First-principles data

PBE+D3(BJ) run on rhombohedral Sb₂Se₃, Se-site As (As(Se)) (6-fold site), 1 in 21 finished: lattice constant a = 4.009 Å, unit-cell edge length c = 28.04 Å, doped-site bond distance d_avg, averaged over the 6 nearest neighbours = 2.892 Å, change in average atomic volume = -0.813 %
GGA-PBE run on AlSc₂N₃ [P2/m, monoclinic], N-site C (C(N)) (site 2 of 4), 16.7% C finished: lattice constant a = 5.427 Å, b-axis length = 3.124 Å, unit-cell edge length c = 7.678 Å, doped-site bond distance d_avg, averaged over the 6 nearest neighbours = 2.223 Å, change in average atomic volume = 2.055 %
GGA-PBE run on PtK₂F₆ [P3̄m1, trigonal], K-site Cs (Cs(K)), 1 in 12 finished: lattice constant a = 5.944 Å, unit-cell edge length c = 4.813 Å, doped-site bond distance d_avg, averaged over the 12 nearest neighbours = 3.086 Å, change in average atomic volume = 2.837 %
GGA-PBE run on AlGaZnO4 [R3m], N substituting for O (next to 3 Ga), 25% N finished: lattice constant a = 3.177 Å, unit-cell edge length c = 26.52 Å, doped-site bond distance d_avg, averaged over the 3 nearest neighbours = 1.834 Å, change in average atomic volume = 3.169 %
GGA-PBEsol run on C49 ZrSi₂ finished: lattice constant a = 3.675 Å, b-axis length = 14.57 Å, unit-cell edge length c = 3.661 Å, D_calc = 4.995 g/cm^3, average nearest-neighbor distance ⟨dNN⟩ = 2.568 Å, separation of the closest pair of atoms = 2.411 Å [lab value: a = 3.697, b = 14.74, c = 3.666 Å (powder, Debye-Scherrer X-ray diffraction, on the paper's own axes), density 4.88 g/cm³ (orthorhombic, theoretical density)]
r²SCAN run on ordered Sn₀.₅Si₂.₅N₄ [Pm, monoclinic] finished: lattice constant a = 7.715 Å, b-axis length = 2.985 Å, unit-cell edge length c = 7.855 Å
r²SCAN run on ZrSiS [P4/nmm], Ga substituting for Si, 25% Ga finished: lattice constant a = 3.562 Å, unit-cell edge length c = 8.159 Å, doped-site bond distance d_avg, averaged over the 8 nearest neighbours = 2.691 Å, change in average atomic volume = 0.929 %
GGA-PBE run on Nb5Sb4 [I4/m] finished: lattice constant a = 10.40 Å, unit-cell edge length c = 3.575 Å [lab value: a = 10.314, c = 3.557 Å (Ti5Te4 type)]
r²SCAN run on Pb₃Se₂Te [C2/c, monoclinic] finished: lattice constant a = 7.704 Å, b-axis length = 13.40 Å, unit-cell edge length c = 7.715 Å, D_calc = 8.028 g/cm^3, average nearest-neighbor distance ⟨dNN⟩ = 3.096 Å, β angle of the conventional unit cell = 109.5 degrees
rev-vdW-DF2 run on Bi₄SnTe₇ [P3̄m1, trigonal], Bi-site Pb (Pb(Bi)) (site 2 of 2), 25% Pb finished: lattice constant a = 4.416 Å, unit-cell edge length c = 24.10 Å, doped-site bond distance d_avg, averaged over the 6 nearest neighbours = 3.222 Å, change in average atomic volume = -1.133 %
GGA-PBEsol run on NiCsCl₃ [P6₃/mmc, hexagonal], Ni-site Cu (Cu(Ni)), 25% Cu finished: lattice constant a = 7.098 Å, unit-cell edge length c = 5.885 Å, doped-site bond distance d_avg, averaged over the 6 nearest neighbours = 2.440 Å, change in average atomic volume = 0.920 %
PBE+D3(BJ) run on HfTaSe₄ [P6̄m2, hexagonal] finished: lattice constant a = 3.525 Å, unit-cell edge length c = 12.67 Å